Calculated properties

Q: What does PBEsol give for wurtzite GaP?
A: The elastic Debye temperature is 429.7 K.
When GaP (sphalerite, F-43m) is measured, the Debye temperature is 446 K.

Task: estimate the PBEsol result for ordered Cs₀.₇₅Na₀.₂₅F (Pm3̄m, #221).
Answer: elastic Debye temperature 194.2 K

Q: What does PBEsol give for ordered Al₀.₅Ga₀.₅F₃ (R3̄, #148)?
A: The elastic Debye temperature is 533.9 K.

Task: estimate the r2SCAN result for TaAs2 (I4/mmm).
Answer: elastic Debye temperature 363.9 K

Q: What does PBEsol give for RuRhAl2 (P4/mmm)?
A: The elastic Debye temperature is 543.9 K.

Q: What does PBE+D3(BJ) give for AlBaGe (P6̄m2, #187)?
A: The elastic Debye temperature is 300.9 K.

Task: estimate the PBEsol result for hexagonal Na3Sb (P63/mmc).
Answer: elastic Debye temperature 232.0 K

Task: estimate the LDA result for MgZnSe2 (P3m1).
Answer: elastic Debye temperature 252.3 K

Task: estimate the PBEsol result for zuktamrurite (FeP₂).
Answer: elastic Debye temperature 794.6 K

Task: estimate the PBEsol result for Al₃Zr (Pm3̄m, #221) (using the ZrIr₃ cell parameters).
Answer: elastic Debye temperature 616.7 K
Experimentally, unstrained Al3Zr (I4/mmm) has a Debye temperature of 577 K (single crystal, 295 K, from elastic constants, ultrasonic velocities).

Task: estimate the PBEsol result for NbSiC₂ (P4̄m2, #115).
Answer: elastic Debye temperature 417.4 K

Task: estimate the PBEsol result for hexagonal Li₃P (P6₃/mmc, #194).
Answer: elastic Debye temperature 657.7 K